Crystal	Space group	Case	Theory	Result	experiment
trigonal ordered HgS0.5Te0.5	No. 156	-	DFT (PBE)	single-crystal elastic constant C44 9.79 GPa; Hill-averaged Poisson ratio 0.367; longitudinal acoustic velocity (polycrystalline average) 2.732 km s⁻¹; transverse wave speed c_T in a polycrystalline solid 1.252 km s⁻¹; elastic Debye temperature θ_D 132.0 K	-
cubic InW3	No. 225	-	DFT (r2SCAN)	single-crystal elastic constant C44 145.6 GPa; Hill-averaged Poisson ratio 0.395	-
hexagonal ordered In0.5Ga0.5Se	No. 187	-	PET-OMat-S+D3(BJ) (machine-learned potential)	single-crystal elastic constant C44 8.03 GPa; Hill-averaged Poisson ratio 0.269	-
tetragonal CdSnO2Se	No. 123	-	PET-OMat-S (machine-learned potential)	single-crystal elastic constant C44 19.25 GPa; Hill-averaged Poisson ratio 0.281; longitudinal acoustic velocity (polycrystalline average) 4.678 km s⁻¹; transverse wave speed c_T in a polycrystalline solid 2.583 km s⁻¹; elastic Debye temperature θ_D 325.2 K	-
tetragonal ordered Hf0.5Ti0.5Si0.5Ge0.5O4	No. 119	-	SevenNet-0 (machine-learned potential)	single-crystal elastic constant C44 58.01 GPa; Hill-averaged Poisson ratio 0.333; longitudinal acoustic velocity (polycrystalline average) 7.367 km s⁻¹; transverse wave speed c_T in a polycrystalline solid 3.684 km s⁻¹; elastic Debye temperature θ_D 553.6 K	-
rhombohedral ordered SnGe0.5Si0.5O3	No. 146	-	MACE-MPA-0 (machine-learned potential)	single-crystal elastic constant C44 7.20 GPa; Hill-averaged Poisson ratio 0.284	-
rhombohedral LiBi6Se8	No. 148	-	PET-OMAD-S (machine-learned potential)	single-crystal elastic constant C44 9.79 GPa; Hill-averaged Poisson ratio 0.342; longitudinal acoustic velocity (polycrystalline average) 2.634 km s⁻¹; transverse wave speed c_T in a polycrystalline solid 1.291 km s⁻¹; elastic Debye temperature θ_D 144.0 K	-
rhombohedral HfZr3CN3	No. 160	-	PET-MAD-S 1.6 (machine-learned potential)	single-crystal elastic constant C44 167.6 GPa; Hill-averaged Poisson ratio 0.218; longitudinal acoustic velocity (polycrystalline average) 6.801 km s⁻¹; transverse wave speed c_T in a polycrystalline solid 4.085 km s⁻¹; elastic Debye temperature θ_D 582.9 K	-
MnFe2CoNi12	R-3m	-	PET-OMat-S (machine-learned potential)	single-crystal elastic constant C44 80.05 GPa	-
Li5InN2Te	P4/mmm	-	PET-OMat-S (machine-learned potential)	single-crystal elastic constant C44 19.60 GPa	-
InGa4AlAs6	P3m1	-	MACE-MPA-0 (machine-learned potential)	single-crystal elastic constant C44 23.29 GPa	-
cubic TiRuTe	No. 216	-	DFT (PBE)	single-crystal elastic constant C44 53.23 GPa; Hill-averaged Poisson ratio 0.336; longitudinal acoustic velocity (polycrystalline average) 5.237 km s⁻¹; transverse wave speed c_T in a polycrystalline solid 2.605 km s⁻¹; elastic Debye temperature θ_D 324.8 K	-
hexagonal LuGaO3	No. 185	-	DFT (r2SCAN)	single-crystal elastic constant C44 115.3 GPa; Hill-averaged Poisson ratio 0.297; longitudinal acoustic velocity (polycrystalline average) 6.043 km s⁻¹; transverse wave speed c_T in a polycrystalline solid 3.250 km s⁻¹; elastic Debye temperature θ_D 474.4 K	-
CdPt3	Pm-3m	-	DFT (PBE)	single-crystal elastic constant C44 71.81 GPa; transverse wave speed c_T in a polycrystalline solid 1.737 km s⁻¹; elastic Debye temperature θ_D 229.2 K	-
ZrSiC2	P63mc	-	PET-OMat-S (machine-learned potential)	single-crystal elastic constant C44 36.31 GPa	-
rhombohedral SnSi5C6	No. 146	-	MACE-MPA-0 (machine-learned potential)	single-crystal elastic constant C44 107.4 GPa; Hill-averaged Poisson ratio 0.217; estimated Vickers hardness (empirical correlation) 20.16 GPa; longitudinal acoustic velocity (polycrystalline average) 9.593 km s⁻¹; transverse wave speed c_T in a polycrystalline solid 5.770 km s⁻¹; elastic Debye temperature θ_D 843.5 K	-
Mg2LaPd9	R-3m	-	PET-OMat-S (machine-learned potential)	single-crystal elastic constant C44 16.67 GPa; Hill-averaged Poisson ratio 0.387; longitudinal acoustic velocity (polycrystalline average) 4.224 km s⁻¹; transverse wave speed c_T in a polycrystalline solid 1.815 km s⁻¹; elastic Debye temperature θ_D 232.7 K	-
tetragonal NbMoCo6	No. 123	-	PET-OMat-S (machine-learned potential)	single-crystal elastic constant C44 151.2 GPa; Hill-averaged Poisson ratio 0.270; longitudinal acoustic velocity (polycrystalline average) 6.232 km s⁻¹; transverse wave speed c_T in a polycrystalline solid 3.498 km s⁻¹; elastic Debye temperature θ_D 509.2 K	-
trigonal In5GaP6	No. 156	-	GFN1-xTB (tight binding)	single-crystal elastic constant C44 24.28 GPa; Hill-averaged Poisson ratio 0.326; estimated Vickers hardness (empirical correlation) 4.094 GPa; longitudinal acoustic velocity (polycrystalline average) 4.858 km s⁻¹; transverse wave speed c_T in a polycrystalline solid 2.467 km s⁻¹; elastic Debye temperature θ_D 278.7 K	-
trigonal magnesium germanium nitride	No. 156	-	DFT (PBE)	single-crystal elastic constant C44 55.65 GPa; Hill-averaged Poisson ratio 0.268; longitudinal acoustic velocity (polycrystalline average) 7.246 km s⁻¹; transverse wave speed c_T in a polycrystalline solid 4.079 km s⁻¹; elastic Debye temperature θ_D 585.2 K	-
cubic Li2AgAl	No. 216	-	DFT (PBEsol)	single-crystal elastic constant C44 51.98 GPa; Drude plasma energy ħω_p averaged over directions 7.609 eV; (ρλ)_avg over directions 8.845 10⁻¹⁶ Ω m²; Hill-averaged Poisson ratio 0.269; longitudinal acoustic velocity (polycrystalline average) 4.890 km s⁻¹; transverse wave speed c_T in a polycrystalline solid 2.749 km s⁻¹	-
trigonal ordered HgS0.25Se0.25Te0.5	No. 156	-	MACE-MPA-0 (machine-learned potential)	single-crystal elastic constant C44 12.02 GPa; Hill-averaged Poisson ratio 0.339; longitudinal acoustic velocity (polycrystalline average) 2.770 km s⁻¹; transverse wave speed c_T in a polycrystalline solid 1.368 km s⁻¹; elastic Debye temperature θ_D 142.5 K	-
B2 ruthenium aluminide	No. 221	-	DFT (PBE)	single-crystal elastic constant C44 125.4 GPa; Hill-averaged Poisson ratio 0.275; longitudinal acoustic velocity (polycrystalline average) 6.659 km s⁻¹; transverse wave speed c_T in a polycrystalline solid 3.708 km s⁻¹; elastic Debye temperature θ_D 515.6 K	Poisson's ratio 0.28 (polycrystal, experimental column of Table 8)
tetragonal ZrVC2	No. 123	-	PET-OMAD-S (machine-learned potential)	single-crystal elastic constant C44 131.8 GPa; Hill-averaged Poisson ratio 0.240; longitudinal acoustic velocity (polycrystalline average) 8.534 km s⁻¹; transverse wave speed c_T in a polycrystalline solid 4.989 km s⁻¹; elastic Debye temperature θ_D 744.5 K	-
tetragonal LuIn2Al	No. 123	using the LuIn2Ga cell parameters	PW91	single-crystal elastic constant C44 26.73 GPa; Hill-averaged Poisson ratio 0.289; longitudinal acoustic velocity (polycrystalline average) 3.488 km s⁻¹; transverse wave speed c_T in a polycrystalline solid 1.900 km s⁻¹; elastic Debye temperature θ_D 222.8 K	-
tetragonal Zn2SnPCl3	No. 123	-	PET-MAD-S 1.6 (machine-learned potential)	single-crystal elastic constant C44 20.53 GPa	-
tetragonal CdTiCo6C2	No. 123	-	DFT (PBEsol)	single-crystal elastic constant C44 87.77 GPa	-
rhombohedral Pt2Co3Si10	No. 166	-	PET-OMat-S (machine-learned potential)	single-crystal elastic constant C44 35.25 GPa	-
CsCl-type CdLa	No. 221	-	DFT (PBEsol)	single-crystal elastic constant C44 36.04 GPa; Hill-averaged Poisson ratio 0.338; longitudinal acoustic velocity (polycrystalline average) 3.198 km s⁻¹; transverse wave speed c_T in a polycrystalline solid 1.584 km s⁻¹; elastic Debye temperature θ_D 172.6 K	-
CoAl3	P4/mmm	-	EAM (force field)	single-crystal elastic constant C44 47.01 GPa; Hill-averaged Poisson ratio 0.310	-
rhombohedral Ga7N6As	No. 160	-	GFN1-xTB (tight binding)	single-crystal elastic constant C44 31.44 GPa; Hill-averaged Poisson ratio 0.297; longitudinal acoustic velocity (polycrystalline average) 5.112 km s⁻¹; transverse wave speed c_T in a polycrystalline solid 2.747 km s⁻¹; elastic Debye temperature θ_D 375.6 K	-
Sc3Y2N5	I4/mmm	-	PET-OMAD-S (machine-learned potential)	single-crystal elastic constant C44 138.9 GPa	-